First-principles data

monoclinic Ag3 In1 (space group C2/m), Ga_{In} center, substituted fraction x = 1/8; DFT-LDA (remark: doubtful: it includes the strain energy of another functional's geometry); energy of substitution: 0.19 eV
orthorhombic Bi1 Ge1 Pt2 (space group Pbcm), (100) surface, 7.8 Å slab; HSE; work function φ: 4.27 eV
orthorhombic I3 Tl1 (space group Pnma), (001) surface, 14.4 Å slab; r²SCAN; electron affinity χ: 4.50 eV
triclinic In2 Mg1 N6 Si2 Zn1 (space group P1); GGA-PBEsol; G_H: 85.48 GPa; modulus of elasticity (Hill average): 219.5 GPa; maximum zone-centre phonon frequency ω_max of the modelled cell: 871.5 1/cm; mixing energy relative to ZnInSiN3 and MgInSiN3 in the Cc structure: 0.528 meV/atom; Poisson's ratio from the Hill-averaged bulk and shear moduli: 0.284; polycrystalline longitudinal sound velocity: 7.295 km/s
rhombohedral Ba1 C1 N2 (space group R-3c); HSE; lattice parameter a: 15.07 angstrom; unit-cell edge length c: 7.431 angstrom [lab value: a = 15.282, c = 7.013 Å (rhombohedral, powder, hexagonal setting, diffraction)]
monoclinic Cs2 F12 Ge1 K2 Sn1 (space group C2); DD-r2SCANH; calculated VBM–CBM gap: 12.03 eV
Mg6AuBi2 (space group P-62m), neutral Au-on-Bi antisite, 27-atom cell, from the pure elements; DFT-LDA (remark: doubtful: it includes the strain energy of another functional's geometry); ΔE_f: 0.01 eV
monoclinic In1 Pt2 Sr2 (space group C2/c); r2SCAN+SOC; density of states N(E) averaged over approximately E_F ± 0.2 eV: 0.349 states/eV per atom
InS (space group Pnnm), Hg substituting for In, 1 in 16; r2SCAN+rVV10; calculated largest E_g near the Fermi energy: 0.963 eV; calculated energy gap between occupied and unoccupied states: 0.000 eV [lab value: undoped InS (orthorhombic, Pnnm): band gap = 2.11 eV (single crystal, 10 K, optical absorption)]
tetragonal Ge1 Hf2 O8 Si1 (space group I-4m2); HSE; formation enthalpy: -3.07 eV per atom
PtSSe (space group P-3m1), sheet, 2 layers; r2SCAN+D3(BJ); calculated VBM–CBM gap: 1.18 eV
Cs2SeS2 (space group Cmc21); rSCAN (remark: doubtful: it includes the strain energy of another functional's geometry); formation enthalpy: -0.96 eV per atom
orthorhombic Co2 Ni1 Pt6 (space group Fmmm), (010) surface, 11.2 Å slab; r²SCAN; magnetization M: 0.80 μB/atom
orthorhombic Cu2 In1 Sn1 (space group Pmc2_1); vdW-DF-cx (remark: doubtful: it includes the strain energy of another functional's geometry); formation enthalpy: 0.00 eV per atom
kesterite-type Cu2ZnGeS4, Pb_{Ge} center, substituted fraction x = 1/4; r²SCAN; calculated largest E_g near the Fermi energy: 0.289 eV; calculated energy gap between occupied and unoccupied states: 0.289 eV [lab value: undoped Cu2ZnGeS4 (I-4): band gap = 2.07 eV (300 K, optical transmission)]
orthorhombic Co1 Mo1 Ni2 (space group Cmcm), (001) surface, 4.1 Å slab; GGA-PBEsol; calculated VBM–CBM gap: 0.00 eV